DFT results

1. antiferrodistortive TiSrO<sub>3</sub>: an optimally tuned hybrid with spin-orbit coupling computed energy band gap 3.6 eV; vs measured: band gap 3.22 eV (perovskite, single crystal, 8 K, photoluminescence)
2. Ca6C9H9Br10Cl2 (P-3): HSE06 computed energy band gap 3.2 eV
3. HfZnO<sub>3</sub> (R3c): HSE06 computed energy band gap 5.3 eV
4. PbGe<sub>7</sub>O<sub>16</sub> (C2), nonmagnetic calculation: HSE06 computed energy band gap 4.2 eV
5. Li<sub>4</sub>RbAsI<sub>2</sub> (P4/mmm): evGW0 computed energy band gap 3.5 eV
6. Cd<sub>3</sub>Te<sub>2</sub>Cl<sub>2</sub> (Amm2): G0W0 with spin-orbit coupling computed energy band gap 2.2 eV
7. Cs<sub>3</sub>BAs<sub>2</sub> (C2/c): HSE06 computed energy band gap 2.3 eV; vs measured: Cs3BAs2 (monoclinic): band gap 1.8 eV (single crystal)
8. LiGeO<sub>2</sub>F (Pm): G0W0 with spin-orbit coupling computed energy band gap 5.2 eV
9. RbTaNb2O8 (Cmc21): HSE06 computed energy band gap 4.3 eV
10. Zn<sub>4</sub>Cd<sub>4</sub>SeS<sub>7</sub> (P1): HSE06 computed energy band gap 2.6 eV
11. defect chalcopyrite In<sub>2</sub>ZnSe<sub>4</sub>: HSE06 computed energy band gap 1.9 eV; vs measured: band gap 1.82 eV (defect chalcopyrite, photoelectric)
12. YHfTaO6 (P212121): HSE06 computed energy band gap 5.8 eV